Calculated properties

According to r2SCAN+D3(BJ), C7H10N2O2 in P-1 (P = 2 GPa) has a longest distance from C to its first shell of neighbours of 1.531 Å.

According to GGA-PBEsol, Mg3TeSe2 in Immm (+2% equibiaxial strain in (010)) has a hole mass (harmonic mean over directions) of 0.505 m_e, an energy relative to the unstrained cell of 6.506 meV/atom and a mean in-plane stress, positive in tension of 2.283 GPa.

According to r²SCAN, Mg3NbIr4 in Cmmm has a density of states within about 0.4 eV of the Fermi level of 0.270 states/eV per atom and an energy relative to the P4/mmm order of 13.37 meV/atom.

At the MACE-MPA-0 (machine-learned potential) level, In2SnS4 in Cmcm shows an energy of formation of -0.48 eV/atom.

At the PET-OMAD-S (machine-learned potential) level, B4P2BiSb in P3m1 shows an energy of formation of 0.27 eV/atom.

According to SevenNet-l3i5 (machine-learned potential), Rb3SbF6 in R3 has a volume of 22.0 Å³/atom.

At the r²SCAN level, Nb12InAl3 in Pmmm (+1.5% uniaxial strain along [010], other dimensions held) (remark: doubtful: the average over energy may be far from the value at the Fermi level itself, and can even change the other way) shows a density of states within about 0.4 eV of the Fermi level of 1.126 states/eV per atom.

According to GGA-PBEsol, KBa2O6Br in R-3 (remark: doubtful) has a hole mass (harmonic mean over directions) of 4.191 m_e.

According to HSE06+BSE, SrCuSF in P4/nmm (-3.6% uniaxial strain along [001], other dimensions held) has a reflectance at 589 nm of 17.85 % and a refractive index at 589 nm of 2.463.

According to HSE06, scandium antimonide in P6_3/mmc (NiAs-type starting geometry) has a volume of 25.8 Å³/atom. In the lab, ScSb (Fm-3m) shows a volume of 25.05 Å³/atom (diffraction).

At the PET-OMat-S (machine-learned potential) level, PbMg2ZnTe4 in Pmm2 (remark: doubtful: the cell is unstable against strain in DFT) shows a bulk modulus of 31 GPa.

According to PET-OMat-S (machine-learned potential), Fe5S6 in P-31c has an elastic constant C44 of 71.77 GPa, a Poisson's ratio (Hill average) of 0.370, a longitudinal speed of sound in a polycrystal of 4.990 km/s, a transverse speed of sound in a polycrystal of 2.263 km/s and an elastic Debye temperature of 321.1 K.